First-principles data

Sn2SeTe (space group No. 12) by PET-OMat-S (machine-learned potential) -> V/N 30.2 A^3/atom
Ni2AlSb (space group No. 31) by LDA -> V/N 14.0 A^3/atom
TiSiO4 (space group No. 13) by PBEsol -> V/N 9.9 A^3/atom
WZrSi2 (space group No. 26) by r2SCAN -> V/N 15.7 A^3/atom
In2AlP2Sb (space group P-3m1) by r2SCAN -> V/N 21.5 A^3/atom
R-Nb2O5 by PBE -> V/N 14.3 A^3/atom [experimental value: volume = 14.64 Å³/atom (diffraction)]
Fe2Te3Se (space group No. 6) by PBEsol -> V/N 19.3 A^3/atom
HfGeSi2N4O2 (space group No. 1) by MACE-MPA-0 (machine-learned potential) -> V/N 13.8 A^3/atom
ZrTaC2 (space group No. 166) by PET-OMAD-S (machine-learned potential) -> V/N 11.7 A^3/atom
SnHfS3 (space group No. 62) by MACE-MPA-0 (machine-learned potential) -> V/N 24.7 A^3/atom [experimental value: volume = 23.42 Å³/atom (diffraction)]
wurtzite GaN (space group P63mc) by Stillinger-Weber (force field) -> V/N 11.5 A^3/atom [experimental value: volume = 11.52 Å³/atom (diffraction)]
Si5GeN8 (space group R-3m) by PET-MAD-S 1.6 (machine-learned potential) -> V/N 8.5 A^3/atom
Cr (space group Im-3m) by PBE (remark: doubtful) -> V/N 11.5 A^3/atom [experimental value: volume = 11.99 Å³/atom (diffraction)]
BiSbSeTe2 (space group No. 12) by PBE+D3(BJ) -> V/N 30.8 A^3/atom
Cd4S3Se (space group No. 38) by PBE+D3 -> V/N 26.4 A^3/atom
Ag (space group Fm-3m) by PBE+D3(BJ) -> V/N 17.1 A^3/atom [experimental value: volume = 17.05 Å³/atom (293 K, diffraction)]
Cd5S3SeTe (space group No. 160) by Stillinger-Weber (force field) -> V/N 27.0 A^3/atom
AsP (space group No. 160) by PET-OMAD-S+D3(BJ) (machine-learned potential) -> V/N 17.3 A^3/atom
YScGaN3 (space group Imm2) by PBEsol -> V/N 11.8 A^3/atom
Pb3SeTe2 (space group P-3m1) by PET-MAD-S 1.6 (machine-learned potential) -> V/N 33.3 A^3/atom
rhombohedral BaTiO3 by SevenNet-l3i5 (machine-learned potential) -> V/N 13.6 A^3/atom [experimental value: volume = 12.84 Å³/atom (diffraction)]
SnGe7Se5Te2S (space group No. 6) by rev-vdW-DF2 -> V/N 24.9 A^3/atom
Ba4TiNbSn2O12 (space group No. 139) by PBEsol -> V/N 13.8 A^3/atom
LiY3S3TeSe (space group No. 174) by MACE-MPA-0 (machine-learned potential) -> V/N 37.3 A^3/atom